KBaPS4 (Pnma): calculated and measured properties

Volume. Calculations give 28.44 Å³/atom with r²SCAN and 27.35 Å³/atom with r2SCAN+rVV10. In the lab it is 28.05 Å³/atom (diffraction).